1. PbLu2O2 in I4/mmm: r2SCAN+rVV10, from the optical spectrum plasma energy of the free electrons 5.27 eV
2. Hf3TiN2Cl4 in P3m1: r2SCAN+rVV10, from the optical spectrum plasma energy of the free electrons 4.13 eV
3. Pd3PbBi in P-6m2: r2SCAN+rVV10, from the optical spectrum plasma energy of the free electrons 5.07 eV
4. Al6PbSi4 in R-3c: r2SCAN, from the optical spectrum plasma energy of the free electrons 4.97 eV
5. Pd5HgP in P4/mmm, wavelength: 633, thickness: 10: r2SCAN, from the optical spectrum plasma energy of the free electrons 4.81 eV
6. MgZr2CF4 in R-3m: r2SCAN+rVV10, from the optical spectrum plasma energy of the free electrons 3.76 eV
7. BaCu2Ga in R-3m: r2SCAN, from the optical spectrum plasma energy of the free electrons 5.21 eV
8. YRu2SiC in Cmcm, wavelength: 633, thickness: 10: PBEsol, from the optical spectrum plasma energy of the free electrons 3.40 eV
9. NiSb2 in Pa-3: r2SCAN, from the optical spectrum plasma energy of the free electrons 2.76 eV
10. ullmannite-type PdSbSe: r2SCAN, from the optical spectrum plasma energy of the free electrons 2.91 eV
11. Y2RhHg in Fm-3m, wavelength: 633, thickness: 10: PBEsol, from the optical spectrum plasma energy of the free electrons 5.54 eV
12. LiPt4Ga8 in Pm-3m: r2SCAN, from the optical spectrum plasma energy of the free electrons 7.90 eV
13. Mg3NiPt2Sn3 in I-4m2, wavelength: 633, thickness: 10: r2SCAN, from the optical spectrum plasma energy of the free electrons 6.52 eV
14. K2CaHg in Pbcm: r2SCAN+rVV10, from the optical spectrum plasma energy of the free electrons 3.09 eV
15. BaPdSi3 in I4mm: r2SCAN, from the optical spectrum plasma energy of the free electrons 5.01 eV
16. HfGeTe in P4/nmm: r2SCAN+D4, from the optical spectrum plasma energy of the free electrons 3.65 eV
17. CaInAl in P6_3mc: r2SCAN, from the optical spectrum plasma energy of the free electrons 2.21 eV
18. jacutingaite (HgPt2Se3): r2SCAN, from the optical spectrum plasma energy of the free electrons 1.73 eV
19. CsIr2Bi2 in I4/mmm, wavelength: 633, thickness: 10: r2SCAN, from the optical spectrum plasma energy of the free electrons 3.01 eV
20. BaPb3Sn2 in P-3m1, wavelength: 689, thickness: 10: r2SCAN, from the optical spectrum plasma energy of the free electrons 5.51 eV
21. BaCu2As2 in I4/mmm: r2SCAN+rVV10, from the optical spectrum plasma energy of the free electrons 4.32 eV
22. LiIn2Sb in P4/mmm: r2SCAN, from the optical spectrum plasma energy of the free electrons 7.70 eV
23. tI32-BaGe3: r2SCAN, from the optical spectrum plasma energy of the free electrons 4.48 eV
24. 1T-TaS2 in P-3m1, wavelength: 1550, thickness: 10: r2SCAN, from the optical spectrum plasma energy of the free electrons 4.74 eV; vs measured: TaS2 (P63/mmc): plasma energy = 2.98 eV (single crystal, in the basal plane, in-plane reflectivity)